Calculated properties

Within MACE-MPA-0 (machine-learned potential), trigonal MoN₃TiV [P3m1] is found to have an incompressibility of 256 GPa.
orthorhombic Au₈Nb₃Ta [Immm] was studied in DFT-PBEsol, where its mean atomic volume equals 17 Å3/atom.
monoclinic Al₈IrPt₄Rh [P2/m] was studied in DFT-HSE06, where its computed band gap equals 0.0 eV.
InGaPSb [P-4m2] was studied in DFT-HSE06, where its computed band gap equals 0.4 eV.
Within TM, cubic Ag₂AlTi [Fm-3m] is found to have a N(E) within ~0.2 eV of E_F of 0.536 states/eV per atom and a Fermi velocity averaged over the Fermi surface of 4.135 10⁵ m/s.
Within PBEsol+SOC, paramontroseite vanadium dioxide [Pnma] (-1.6% (010) biaxial strain) is found to have a N(E) within ~0.4 eV of E_F of 0.522 states/eV per atom, a largest local spin magnetic moment μ_spin of 1.018 μ_B and a maximum on-site orbital magnetic moment (absolute value) of 0.024 μ_B.
HfPd2Cu [P4/mmm] was studied in PET-MAD-S 1.6 (machine-learned potential), where its E_form equals -0.6 eV/atom.
Within DFT-r2SCAN, orthorhombic Co₆NiPd₅ [Immm] is found to have a mean atomic volume of 13 Å3/atom.
beta-GeO₈P₂Sr (-1.2% (001) biaxial strain) was studied in DD-r²SCANH, where its computed minimum direct band gap equals 8.901 eV and its median energy of optical transitions equals 17.05 eV.
Within rev-vdW-DF2, hexagonal Ga₂SeTe [P6₃mc] is found to have an incompressibility of 27 GPa.
Within AM05, orthorhombic CoIr₅ [Amm2] (magnetic ordering: 90° spiral) is found to have a N(E) within ~0.4 eV of E_F of 1.281 states/eV per atom and a largest local spin magnetic moment μ_spin of 1.041 μ_B.
orthorhombic CKNS was studied in PET-OMAD-S (machine-learned potential), where its mean atomic volume equals 21 Å3/atom. Experiment gives CKNS (Pbcm) a volume of 20.93 Å³/atom (diffraction).
Within DFT-PBEsol, tetragonal NbRu₂V₃ [P4/mmm] (constrained to the V₃NbFe₂ lattice) is found to have a mean nearest-neighbour (NN) spacing of 2.543 Å and an average Ru-site bond length (14 nearest neighbors) of 2.710 Å.
Within PET-OMat-S+D3(BJ) (machine-learned potential), rhombohedral cadmium selenide [R-3m] is found to have a mean atomic volume of 27 Å3/atom. In the lab, CdSe (P63mc) shows a volume of 28.05 Å³/atom (diffraction).
Within PET-OMAD-S (machine-learned potential), BaSrHgGe [F-43m] is found to have a mean atomic volume of 31 Å3/atom.
Within DFT-r2SCAN, orthorhombic RuSiZr [Pnma] is found to have a mean atomic volume of 16 Å3/atom. Measurements on RuSiZr (P-62m) find a volume of 15.78 Å³/atom (diffraction).
hexagonal CuLaP [P6₃/mmc] was studied in DFT-r2SCAN, where its incompressibility equals 102 GPa.
Within SevenNet-l3i5 (machine-learned potential), tetragonal Ag₆AlMg [P4/mmm] (remark: without LO-TO splitting) is found to have a highest-frequency Γ mode without LO–TO splitting of 216 cm-1.
C2H12F6N6Ti [C2/m] was studied in r²SCAN+D3(BJ), where its E_form equals -1.2 eV/atom.
Within DFT-r2SCAN, monoclinic GeLi₄S₆Si [Cm] (+1.5% (001) biaxial strain) is found to have a mean atomic volume of 20 Å3/atom.
Within DFT-PBEsol, Y2Co5Sb2 [P4/mmm] is found to have a volumetric mass density of 7.952 g cm⁻³, a mean nearest-neighbour (NN) spacing of 2.580 Å, a unit-cell parameter a of 4.262 Å, a lattice parameter c of 8.231 Å and an average Sb-site bond length (4 nearest neighbors) of 2.447 Å.
Within vdW-DF3-opt1, lonsdaleite silicon is found to have an electron band mass of 0.27 mₑ. In experiments on Si (phase not stated), the electron mass is 0.19 m_e (smallest effective mass).
hexagonal close-packed nickel was studied in LAK, where its N(E) within ~0.2 eV of E_F equals 0.995 states/eV per atom, its Fermi velocity averaged over the Fermi surface equals 3.817 10⁵ m/s, its spin polarization P close to the Fermi level equals -74.76 % and its largest local spin magnetic moment μ_spin equals 0.778 μ_B. Measurements on Ni (Fm-3m) find an ordered moment of 0.62 μB (for Ni, neutron scattering).
Pd [Fm-3m] was studied in rSCAN, where its computed band gap equals 0.0 eV. Experiment gives Pd (Fm-3m) a band gap of 0 eV (a metal, no gap).
Within MACE-MPA-0 (machine-learned potential), monoclinic RuTa₅ [C2/m] (-0.5% (001) biaxial strain) is found to have a mean atomic volume of 17 Å3/atom.
Within PBEsol+DMFT, trigonal C₈Mo₃Si₅ [P3m1] is found to have a largest persistent d-electron local moment in the paramagnet of 0.150 μ_B, a maximum equal-time d-shell moment of 1.752 μ_B and a quasiparticle mass enhancement of 1.116.
trigonal LiNaNb₂S₄ [P-3m1] was studied in DFT-PBEsol, where its Θ_D (elastic) equals 471.3 K.
orthorhombic CdCo₆Li₂Si₃ [Cmmm] was studied in DFT-HSE06 (remark: doubtful: it includes the strain energy of another functional's geometry), where its E_form equals 0.0 eV/atom.
Within DFT-PBEsol, MnFe5Cd4 [P4/mmm] (on the lattice of MnFe5Ga4) is found to have a magnetic moment of 1.0 μB per atom.
Within DFT-r2SCAN, orthorhombic SeSr₄Te₃ [Cmmm] (constrained to the Ca₄SeTe₃ lattice) is found to have an incompressibility of 67 GPa.
cubic As₃Ga₄N [Pm-3m] was studied in GFN1-xTB (tight binding), where its polycrystalline shear modulus in the Voigt-Reuss-Hill approximation equals 29.37 GPa, its VRH-averaged elastic modulus E equals 77.94 GPa, its elastic tensor component C11 equals 145.1 GPa, its elastic tensor component C12 equals 39.95 GPa, its elastic tensor component C44 equals 19.47 GPa and its VRH Poisson's ratio equals 0.327.
Within DFT-r2SCAN, tetragonal BiPd₆Zr [P4/mmm] is found to have a mean atomic volume of 17 Å3/atom.